{"formula": "Na3VO4", "sg": "I-42m", "case": "(100) surface, 7.5 Å thick layer", "xc": "GGA-PBEsol", "calculated energy band gap [eV]": 2.16}
{"formula": "MgScB4", "sg": "Pmmm", "case": "neutral Sc antisite on the Mg site (Sc_Mg), 24-site supercell", "xc": "GGA-PBEsol", "density of states within about 0.4 eV of the Fermi energy [states/eV per atom]": 0.235}
{"formula": "BaSr3In2Ta2O12", "sg": "I4mm", "xc": "MACE-MPA-0 (machine-learned potential)", "volume per atom [Å³ per atom]": 14.4}
{"formula": "AlN", "sg": "F-43m", "case": "neutral N vacancy, 32-atom cell, Al-rich", "xc": "SevenNet-0 (machine-learned potential)", "energy of formation [eV]": 2.84}
{"formula": "NbS2I2", "case": "isolated sheet", "xc": "r²SCAN", "ionization potential [eV]": 5.76}
{"formula": "Cs3RbBr2I2", "sg": "R-3m", "case": "Se-on-I substitution (Se_I), 1 of 8 replaced", "xc": "MACE-MPA-0+D3(BJ) (machine-learned potential)", "energy of substitution [eV]": 2.12}
{"formula": "Pb2SeTe", "sg": "R-3m", "case": "(11-20) surface, 8.8 Å film", "xc": "HSE06@PBE", "ionization potential [eV]": 4.90}
{"formula": "WMo3S8", "sg": "P-6m2", "xc": "rVV10", "calculated maximum bandgap in the neighbourhood of the Fermi energy [eV]": 0.731, "calculated gap between the highest occupied and lowest unoccupied levels [eV]": 0.731}
{"formula": "MgHg2", "case": "(001)-oriented film, about 14 Å thick, orientation given in the ordered crystal's axes, with lead in place of the outermost mercury", "xc": "GGA-PBEsol", "mean nearest-neighbor separation [angstrom]": 2.976, "vertical height h between the lowest and highest atoms [angstrom]": 12.18, "first-neighbor distance from a substitutional site to the film's host atoms [angstrom]": 3.189}
{"formula": "LiMnAs", "sg": "P4/nmm", "case": "(100) surface, 5.7 Å thick layer", "xc": "LDA", "remark": "not the ground state", "density of states within about 0.2 eV of the Fermi energy [states/eV per atom]": 0.573, "spin polarization around the Fermi energy [%]": -31.22, "highest spin magnetic moment among all atomic sites [Bohr magnetons]": 2.725}
{"formula": "TiSi", "case": "(100)-oriented film, with a thickness of about 10 Å", "xc": "WC", "work function [eV]": 2.71}
{"formula": "SnSi3", "sg": "R3m", "case": "(11-20) surface, 4.1 Å layer with hydrogen surface passivation", "xc": "GGA-PBEsol", "ionization potential [eV]": 4.99}
{"formula": "MnZn4Se5", "sg": "R3m", "xc": "r²SCAN", "highest spin magnetic moment among all atomic sites [Bohr magnetons]": 4.420}
{"formula": "ZrS3", "sg": "P21/m", "case": "N-on-S substitution (N_S) (site 3 of 3), (001)-oriented, in-plane biaxial strain of +2%, 1 of 24 sites doped", "expt.": "undoped ZrS3 (ZrSe3 type, P21/m): optical gap = 2.08 eV (single crystal, indirect exciton gap, E perpendicular to b, optical absorption)", "xc": "rVV10", "calculated maximum bandgap in the neighbourhood of the Fermi energy [eV]": 0.580, "calculated gap between the highest occupied and lowest unoccupied levels [eV]": 0.509}
{"formula": "Sb2Se2Te", "sg": "R3m", "xc": "r²SCAN+D3(BJ)", "remark": "doubtful: it includes the strain energy of another functional's geometry", "E_form [eV atom⁻¹]": -0.23}
{"formula": "low cristobalite (SiO2)", "case": "(001) surface, 5.3 Å thick layer", "expt.": "SiO2 (amorphous): ionisation energy = 9.4 eV", "xc": "GGA-PBE", "ionization potential [eV]": 8.05}
{"formula": "HfSnS4", "sg": "P-3m1", "case": "neutral S antisite on the Sn site (S_Sn), supercell size: 24 atoms, reference: pure elements", "xc": "PET-OMat-S (machine-learned potential)", "remark": "doubtful: it includes the strain energy of another functional's geometry", "energy of formation [eV]": 2.88}
{"formula": "Fe2Co2Ni", "sg": "Imm2", "xc": "GGA-PBE", "remark": "doubtful: the cell and its end members may not have kept one structure", "ΔE_mix vs. Immm Fe2Ni3 and Immm Fe2Co3 [meV per atom]": 51.51}
{"formula": "LuLa", "sg": "P-6m2", "xc": "revPBE+D3(BJ)", "density of states within about 0.2 eV of the Fermi energy [states/eV per atom]": 1.743, "Fermi velocity averaged over the Fermi surface [10⁵ m/s]": 2.773}
{"formula": "MgC4H4O4", "sg": "C2", "case": "neutral H interstitial, 26-atom cell", "xc": "LDA", "net spin magnetic moment per cell [Bohr magnetons]": 1, "highest spin magnetic moment among all atomic sites [Bohr magnetons]": 0.663}
{"formula": "cinnabar (HgS)", "sg": "P3221", "case": "(10-10) surface, 11.9 Å thick layer", "expt.": "HgS (phase not stated): ionisation energy = 5.9 eV (photoelectric threshold)", "xc": "GGA-PBEsol", "ionization potential [eV]": 5.91}
{"formula": "Ag", "expt.": "bulk modulus = 100.7 GPa (300 K)", "xc": "PET-MAD-S 1.6 (machine-learned potential)", "bulk modulus B_0 [GPa]": 84}
{"formula": "AlSb", "case": "(110) surface, 8.8 Å thick layer", "xc": "RPBE", "surface formation energy [J/m^2]": 0.46}
{"formula": "LiAg2", "sg": "P-3m1", "case": "(0001) surface, 13.7 Å film", "xc": "optB88-vdW", "surface formation energy [J/m^2]": 0.79}
{"formula": "Ga2AlSb3", "sg": "P3m1", "case": "(11-20) surface, 6.5 Å thick layer", "xc": "SevenNet-0+D3(BJ) (machine-learned potential)", "surface formation energy [J/m^2]": 0.60}
{"formula": "InGaZnO4", "sg": "R3m", "case": "H substituting for O (next to 3 In and 1 Zn), 1 in 16", "xc": "r²SCAN+D3(BJ)-ATM", "energy of substitution [eV]": 5.12}
{"formula": "CdZnS2", "case": "(11-20) film, about 8 Å thick (on the ordered crystal's own axes), with O for the outermost S", "xc": "GGA-PBEsol", "ionization potential [eV]": 5.91}
{"formula": "β-GaSe", "case": "isolated sheet, layer count 2", "expt.": "GaSe (phase not stated): electron affinity = 3.35 eV", "xc": "HSE06@PBE", "electron affinity χ [eV]": 3.60}
{"formula": "pyrite-type NiS2", "expt.": "a = 5.688 Å (powder), density = 4.435 g/cm³ (vaesite, 298 K, X-ray cell volume)", "xc": "GGA-PBEsol", "length of lattice vector a [angstrom]": 5.520, "crystallographic density D_x [g/cm³]": 4.849, "mean nearest-neighbor separation [angstrom]": 2.162, "minimum interatomic distance [angstrom]": 2.083}
{"formula": "InGaAl2O6", "sg": "Cm", "xc": "GGA-PBE", "hole effective mass m_h* harmonically averaged over directions [m_0]": 0.994}
{"formula": "CuSn4AuBi4", "sg": "C2", "case": "(100) surface, 13.2 Å thick layer", "xc": "GGA-PBE", "surface formation energy [J/m^2]": 0.33}
{"formula": "Sr2Pt2Cd", "sg": "Immm", "case": "(100) surface, 9.1 Å thick layer", "xc": "r²SCAN", "density of states within about 0.2 eV of the Fermi energy [states/eV per atom]": 0.446}